RS-DDH predicts that CdF2 in Pnma has a calculated bandgap energy of 6.50 eV. Experiment gives CdF2 (Fm-3m) a band gap of 8.0 eV (approximate value).
r2SCAN meta-GGA predicts that CsUO3Br in P21/m (+2% uniaxial strain along [010]) has a calculated bandgap energy of 2.08 eV.
HSE06 hybrid DFT gives In4NAs3 in P3m1 (with the lattice vectors of In4NP3) a calculated bandgap energy of 0.00 eV.
HSEsol predicts that Ni6Ga2In in C2/m has a calculated bandgap energy of 0.00 eV.
GGA-PBEsol gives BeCd3S2Se2 in R3m a calculated bandgap energy of 0.80 eV.
PBEsol+DMFT predicts that K3NbSe2Te2 in Fmm2 has a calculated bandgap energy of 1.46 eV.
PBEsol+DMFT gives CdRuGa in Cmcm a calculated bandgap energy of 0.00 eV.
HISS gives CaNiSi2 in R-3m a calculated bandgap energy of 0.00 eV.
r2SCAN meta-GGA gives WMo3S4Te4 in P-6m2 (shear strain of +2.25% between the [11-20] and [1-100] directions) a calculated bandgap energy of 0.00 eV.
r²SCAN+rVV10 predicts that C6H14N8NiO2 in P21/c (external pressure of 8 GPa) has a calculated bandgap energy of 1.37 eV.
revTPSS predicts that Ti2TlN in R3m has a calculated bandgap energy of 0.00 eV.
GGA-PBEsol gives GeAs4S7 in P-3m1 a calculated bandgap energy of 0.54 eV.
rev-vdW-DF2 gives GaSnBi in I4mm (+1% (100) biaxial strain) a calculated bandgap energy of 0.00 eV.
HSEsol gives HfO2 in Fm-3m (on the lattice of NpO2) a calculated bandgap energy of 4.75 eV. In experiments on unstrained HfO2 (monoclinic, P21/c), the band gap is 5.7 eV.
HSE06+D3 predicts that C4H10N4S2 in P-1 (external pressure of 4 GPa) has a calculated bandgap energy of 4.46 eV.
DD-r²SCANH predicts that PbTi2GeO6 in Fm-3m (external pressure of 8 GPa) has a calculated bandgap energy of 2.86 eV.
HSE06 hybrid DFT gives SnGe12Si in R3m (external pressure of 6 GPa) a calculated bandgap energy of 0.45 eV.
PBEsol+SOC gives Hf5Te4 in I4/m a calculated bandgap energy of 0.00 eV.
DD-r²SCANH gives C11H20P2O3 in P1 a calculated bandgap energy of 6.41 eV.
rMGGAC predicts that Ga2AlN3 in P3m1 has a calculated bandgap energy of 3.25 eV. In experiments on Ga2AlN3 (alloy, P63mc), the band gap is 4.09 eV (film, photoluminescence peak).
r2SCAN meta-GGA predicts that H3Se2 in P1 (external pressure of 4 GPa) has a calculated bandgap energy of 2.10 eV.
HSE06 hybrid DFT gives orthorhombic Bi2Se3 (uniaxially strained by -1.5% along [010]) a calculated bandgap energy of 1.55 eV. As measured, unstrained Bi2Se3 (phase not stated) has a band gap of 0.3 eV (direct).
GW (G0W0@LDA) gives rock-salt NaF (+0.8% (001) biaxial strain) a calculated bandgap energy of 11.01 eV. In experiments on unstrained NaF (Fm-3m), the band gap is 11.5 eV.
GGA-PBEsol predicts that Cs4Ta3NbO12 in Im-3m has a calculated bandgap energy of 1.68 eV.